DFT results

PBE+U run on Ni2PtO4 in Cmmm finished: largest local moment = 1.71 μ_B, magnetisation μ_0M = 0.00 T, energy gain of the FM state over the most stable alternative spin configuration = -61 meV per magnetic atom
r²SCAN run on cubic Co₈Fe₁₄Y₇ in Fm3̄m, cubic finished: magnetic moment = 1.62 μB/atom
r²SCAN run on AgPbF6 in P42/m finished: largest local moment = 0.60 μ_B, magnetisation μ_0M = 0.12 T, energy gain of the FM state over the most stable alternative spin configuration = 2 meV per magnetic atom
r²SCAN run on witherite (BaCO₃) finished: high-frequency dielectric constant ε_∞ (r2SCAN) = 2.69
HSE06 run on monoclinic GaLi₅S₄ in P2₁/m, monoclinic finished: calculated band gap = 3.95 eV
r2SCAN+rVV10 run on hexagonal MnNiP in P6̄2m, hexagonal finished: magnetic moment = 0.00 μB/atom
r²SCAN run on tetragonal CrLi₂O₄ in I4̄2d, tetragonal finished: magnetic moment = 0.00 μB/atom
r2SCAN+U run on orthorhombic BFeO₆Rh₂ in Pnma, orthorhombic finished: calculated band gap = 1.08 eV
PBE run on corundum-type O₃V₂ finished: cell volume per atom = 9.8 Å^3/atom; vs experimental value: volume = 9.91 Å³/atom (diffraction)
r2SCAN+rVV10 run on RbCd2Zn2Sb3 in P4mm finished: heat of formation = -0.21 eV per atom
r²SCAN run on hexagonal Be₂MgNi₃ in P6/mmm, hexagonal finished: cell volume per atom = 11.2 Å^3/atom
r²SCAN run on antiperovskite AlCLu₃ finished: bulk modulus K = 94 GPa